Simulation summary

GGA-PBEsol gives the (010) BFeNi surface (Ima2) (d_slab = 7.5 Å) a surface energy of 3.24 J/m2. r²SCAN predicts that the (100) O₅TiW surface (Pmn2₁) (d_slab = 7.6 Å) has a mean distance to the nearest neighbour of 1.768 Å, a distance between the film's outermost nuclei of 6.508 Å and a shortest distance between two atoms of 1.696 Å. GGA-PBEsol predicts that rutile vanadium dioxide has a density of states within about 0.4 eV of the Fermi level of 0.538 states/eV per atom, a spin polarisation near the Fermi level of 71.43 % and a largest spin moment on one atom of 1.016 μB. GGA-PBE gives a neutral Ti vacancy in TiVO4 (Cmmm) (24-atom cell) a mean outward shift of the defect site's first shell of neighbours of 0.191 Å and a largest shift of a host atom of 0.256 Å. PBE+D3 gives the (112̄0) barium disilicide surface (P6/mmm) (d_slab = 4.1 Å) a density of states within about 0.2 eV of the Fermi level of 0.368 states/eV per atom. DFT-LDA gives a sheet of ZrTiSe2Te2 (Pm) (1 layer) (remark: doubtful) a density of states within about 0.2 eV of the Fermi level of 0.293 states/eV per atom. GGA-PBEsol predicts that titanium-site zirconium (Zr_Ti) in HfN₃Ti₂ (P3̄m1) (substituted fraction x = 1/8) has a lattice constant a of 3.083 Å, a lattice constant c of 7.472 Å, a mean distance from the doped site to its 6 nearest neighbours of 2.209 Å and a change in volume per atom of 2.271 %. SevenNet-l3i5 (machine-learned potential) predicts that a neutral oxygen monovacancy (V_O) in ferroelectric lithium tantalate (R3c) (pure-element reservoirs, 40-atom supercell) has a formation energy of 6.00 eV. PET-MAD-S 1.6 (machine-learned potential) predicts that a neutral titanium monovacancy (V_Ti) in C54-titanium disilicide (36-atom cell, Si-rich growth conditions) has a formation energy of 2.47 eV. GGA-PBE predicts that the (110) surface of CuPt (P4/mmm) (7.8 Å film) has a mean distance to the nearest neighbour of 2.641 Å, a distance between the film's outermost nuclei of 5.812 Å and a shortest distance between two atoms of 2.625 Å. PBE+D3(BJ) gives a 2D sheet of antimony selenide (Pnma) (layer count 4) an ionization potential of 4.97 eV. In the lab, Sb2Se3 (orthorhombic, Pbnm setting, Pnma) shows an ionisation energy of 5.13 eV ((100) face, XPS valence band edge and secondary electron cut-off). DFT-LDA gives a 2D sheet of boron nitride (Fmm2) (layer count 4) an ionization potential of 5.95 eV. GGA-PBEsol gives the (110) Heusler GaLiPd₂ surface (Fm3̄m) (d_slab = 6.3 Å) a mean distance to the nearest neighbour of 2.516 Å, a distance between the film's outermost nuclei of 5.087 Å and a shortest distance between two atoms of 2.421 Å. PBE+D3(BJ) predicts that a 2D sheet of Mo₂S₃Se (C2/m) (1-layer) (remark: doubtful) has an ionization potential of 5.52 eV. revPBE gives the (111) surface of Mo (Im-3m) (7.3 Å film) (remark: doubtful: it includes the strain energy of another functional's geometry) a surface energy of 3.12 J/m2. Experimentally, Mo (Im-3m) has a mean surface energy of 1.96 J/m² (solid-vapor, at the melting point). WC predicts that the (112̄0) Ga₂H₂Sr surface (P3̄m1) (d_slab = 4.4 Å) (remark: doubtful: it includes the strain energy of another functional's geometry) has a surface energy of 0.90 J/m2.